First-principles data

| crystal | symmetry | case | functional | remark | result | measured |
|---|---|---|---|---|---|---|
| rock-salt calcium sulfide | #225 | - | LDA (VWN) | - | computed energy band gap 1.99 eV | band gap 4.43 eV (NaCl type, single crystal, 2 K, indirect, X conduction band to Γ valence band) |
| CaF4Mn | #140 | (001)-plane biaxial strain: +2.4% | r2SCAN | - | magnetic moment 0.83 μ_B/atom | - |
| Cs4Fe2O5 | #15 | - | PBE+U | - | largest local spin magnetic moment μ_spin 4.110 μB | - |
| PbS4Si | #115 | - | PBE+D3(BJ) | - | bulk modulus K 30 GPa | - |
| ScMo2Cr | P2/m | - | PBEsol | - | enthalpy of formation 0.22 eV/atom | - |
| pyrochlore Cd2O7Re2 | - | - | WC | - | enthalpy of formation -1.48 eV/atom | - |
| Al4CdO7 | #15 | under uniaxial strain of +2.4% in the [100] direction, other dimensions fixed | WC | doubtful | harmonic mean of the directional hole effective masses 1.498 mₑ | - |
| Cl3In2K | #71 | - | LDA | without LO-TO splitting | maximum zone-center phonon frequency (no LO-TO splitting) 160 cm⁻¹ | - |
| Ba2CoH6O6 | #14 | (010)-plane biaxial strain: +2.4% | r2SCAN | - | magnetic moment 0.20 μ_B/atom | - |
| gallium phosphide (GaP) | #166 | - | r2SCAN | without LO-TO splitting | maximum zone-center phonon frequency (no LO-TO splitting) 466 cm⁻¹ | GaP (zinc blende, F-43m): highest zone-centre phonon 367 cm⁻¹ (Raman spectroscopy) |
| Au2LaMn | #123 | - | LDA (VWN) | - | magnetic moment 1.02 μ_B/atom | - |
| zinc-blende cadmium selenide | #216 | under uniaxial strain of +3% in the [001] direction, other dimensions fixed | PBE | - | total energy per atom referenced to zero strain 3.986 meV/atom; σ (uniaxial, tension positive) 1.655 GPa | - |
| Mo2C | Pbcn | +3% uniaxial strain along [100], other dimensions held | PET-MAD-S 1.6 (machine-learned potential) | - | total energy per atom referenced to zero strain 12.87 meV/atom; σ (uniaxial, tension positive) 10.80 GPa | - |
| N3Nb2Ti | #12 | - | PET-OMat-S (machine-learned potential) | - | enthalpy of formation -1.22 eV/atom | - |
| FeMnPt6 | #123 | - | PBEsol | doubtful: it includes the strain energy of another functional's geometry | enthalpy of formation -0.25 eV/atom | - |
| ordered Cd0.5Zn0.5S | #156 | (11-20)-plane biaxial strain: -2% | Stillinger-Weber (force field) | - | mean atomic volume 21.6 Å^3/atom | - |